* lead zinc sulfide (Pb3Zn2S5) (C2/m), (010) facet, 6.1 Å film: DFT-HSE06 calculated bandgap energy 1.4 eV
* intermetallic Ca4IrPt (C2/c), (001) facet, 7.8 Å film: DFT-PBEsol work function φ 3.0 eV
* intermetallic WRuNi2 (I-4m2), Fe atom occupying a Ru lattice site, 1 in 8: vdW-DF2 (remark: doubtful: it includes the strain energy of another functional's geometry) ΔE_sub 0.1 eV
* Nb8Ir (I4/mmm), (100) surface, 4.8 Å film: DFT-r2SCAN surface energy σ 2.8 J m⁻²
* rubidium lithium ruthenium fluoride (RbLiRuF6) (P312): DFT-r2SCAN net magnetic moment μ 0.2 μB/atom
* NiCu4 (I4/mmm): EAM (force field) VRH shear modulus G 54.23 GPa, aggregate Young's modulus Y (VRH) 144.6 GPa, second-order elastic constant C11 242.4 GPa, second-order elastic constant C12 67.69 GPa, second-order elastic constant C13 125.0 GPa, second-order elastic constant C33 181.7 GPa
* intermetallic Ta3VCu2 (Amm2): PET-OMAD-S (machine-learned potential) incompressibility 176 GPa
* InSbCl6 (P312), neutral Sb interstitial, 24-atom cell, from the pure elements: HSE06+D3(BJ) (remark: doubtful: it includes the strain energy of another functional's geometry) E_f 2.0 eV
* durangite (NaAlAsO4F), neutral vacancy on the F sublattice, 32-atom cell: HLE16 M_tot per cell 0.998 Bohr magnetons, maximum spin magnetic moment on a single atom 0.092 Bohr magnetons
* Al2BP3 (Imm2), (100) facet, 5.4 Å film: r²SCAN+D3(BJ) surface energy σ 1.3 J m⁻²
* intermetallic MgHfZrAg (P4mm), (110) facet, 11.1 Å film: mTASK DOS within ~0.2 eV of EF 0.649 states/eV per atom
* intermetallic MgZr2 (C2/m): DFT-HSE06 DOS within ~0.2 eV of EF 0.367 states/eV per atom, average band velocity magnitude at EF 5.666 10⁵ m/s
* Ti3C2O (C2/m), Mo atom occupying a Ti lattice site (site 1 of 2), 1 in 18: HSEsol DOS within ~0.4 eV of EF 0.233 states/eV per atom
* hafnium vanadium carbide (Hf2V2C3) (C2/m), (001) facet, 5.0 Å film: HISS calculated bandgap energy 0.0 eV
* orthorhombic zinc germanium nitride, (010) facet, 12.8 Å film: LAK calculated minimum vertical band gap 2.192 eV [expt.: bulk ZnGeN2 (Pna21): band gap 3.2 eV (powder, diffuse reflectance at room temperature)]
* Ti4SiC2Sb (P-6m2), (11-20) surface, 7.8 Å film: r²SCAN+SOC work function φ 3.8 eV
* TaW3S2Se6 (Pmm2), Cl atom occupying a Se lattice site (site 1 of 3), 1 in 12: r²SCAN+rVV10 lattice parameter a 3.295 angstrom, lattice parameter b 12.62 angstrom, lattice constant c 5.711 angstrom, average distance from the dopant site to its 3 nearest neighbors 2.477 angstrom, volume change per atom -2.612 %
* IrZn2Ge, (0001) film, about 8 Å thick (on the ordered crystal's own axes), with Cd for the outermost Zn: TASK DOS within ~0.2 eV of EF 0.149 states/eV per atom
* intermetallic Rb4Cd2PbSn (Amm2): MACE-MPA-0 (machine-learned potential) Debye characteristic temperature from elastic data 105.3 K
* MnS5F (P1), free-standing 2D crystal, 1 layer: DFT-HSE06 DOS within ~0.2 eV of EF 0.247 states/eV per atom, spin polarization P close to the Fermi level 40.13 %, maximum spin magnetic moment on a single atom 4.074 Bohr magnetons
* ordered CdS0.2Te0.8 (Cm), P atom occupying a Te lattice site (site 4 of 4), 1 in 12: PBEsol+D3(BJ) ΔE_sub 1.1 eV
* Mg6SeS5 (Pm): DFT-PBEsol mean atomic volume 23 A^3/atom
* intermetallic TiRh2Al3, (110) surface slab, about 8 Å thick (on the ordered crystal's own axes): DFT-PBEsol lattice parameter a 4.152 angstrom, lattice parameter b 9.785 angstrom, average nearest-neighbor distance 2.548 angstrom, distance between the outermost atomic planes 6.480 angstrom
* magnesium cadmium zinc telluride (Mg2CdZn2Te5) (I-4m2): DFT-r2SCAN mean atomic volume 32 A^3/atom